First-principles data

PBEsol predicts that Hf2PbBaO6 (P4/mmm) (remark: doubtful) has a directionally averaged hole effective mass (harmonic mean) of 0.566 mₑ.

r²SCAN+SOC gives NbZrSe2Te2 (P2/m) a mean density of states in a window of roughly ±0.2 eV centred on EF of 0.532 states/eV per atom.

MACE-MPA-0 (machine-learned potential) gives a freestanding sheet of chromium(III) chloride (CrCl3) (on the lattice of CrBr3) a min. optical phonon freq. at Γ (imag. as negative) of 91.06 cm-1.

PBEsol gives Sc2InN3 (Immm) (-1.2% biaxial strain in the (001) plane) a total energy per atom referenced to zero strain of 4.815 meV atom⁻¹ and an avg. in-plane stress (+ = tension) of -5.359 GPa.

r2SCAN gives B2 CdTm a mean density of states in a window of roughly ±0.2 eV centred on EF of 3.918 states/eV per atom, an average electron speed at the Fermi level of 1.067 10⁵ m/s, a spin polarization near the Fermi level of -86.60 % and a highest spin moment of any atom of 1.472 μB.

PET-OMat-S (machine-learned potential) predicts that Mn3Fe (Pm-3m) has a speed of sound (longitudinal, polycrystalline) of 5.922 km/s, a transverse acoustic velocity vT in polycrystalline form of 3.152 km/s and an elastic-constant Debye temperature TD of 467.5 K.

PBEsol predicts that Zn2MgO3 (P6_3mc) has a polycrystalline shear modulus in the Voigt-Reuss-Hill approximation of 42.26 GPa, an isotropic Young's modulus in the Voigt–Reuss–Hill (VRH) scheme of 114.8 GPa, a second-order elastic constant C11 of 199.8 GPa, a second-order elastic constant C12 of 116.0 GPa and a second-order elastic constant C13 of 100.9 GPa.

PET-OMAD-S (machine-learned potential) predicts that CoN (F-43m) (-1.2% uniaxial strain along [111]) has an atomic volume of 9 Å³ per atom.

r2SCAN predicts that PdK2As2 (Cmcm) (remark: without LO-TO splitting) has a highest Γ-point phonon frequency of 287 cm-1.

In the lab, unstrained SrCO3 (Pnma) shows a volume of 12.76 Å³/atom (diffraction). SevenNet-l3i5+D3(BJ) (machine-learned potential) gives calcite-type SrCO3 (R-3c) (-1.5% uniaxial strain along [1-100]) an atomic volume of 14 Å³ per atom.

LDA predicts that In3NAsSb (P3m1) (+1.6% biaxial strain in the (0001) plane, other dimensions held) has a mean density of states in a window of roughly ±0.4 eV centred on EF of 0.159 states/eV per atom.

PBE gives AlInSb2 (P3m1) (remark: doubtful: the gap is so narrow that the bands may be crossed or inverted) a computed smallest valence-to-conduction band gap at the same k-point of 0.138 eV.

PBE predicts that InAl2 (I4/mmm) has an atomic volume of 20 Å³ per atom.

r2SCAN gives TaTiC2 (C2/m) (+2.25% uniaxial strain along [001], other dimensions held) a mean NN distance of 2.198 angstrom, a d_min(C–first shell) of 2.193 angstrom and a largest C–ligand distance in the first coordination shell of 2.275 angstrom.

PBEsol gives Pt2GeSi (Pmc2_1) (+2.4% uniaxial strain along [001]) an atomic volume of 16 Å³ per atom.

PET-OMat-S+D3(BJ) (machine-learned potential) gives SnCeSr2O6 (P4/mmm) an atomic volume of 15 Å³ per atom.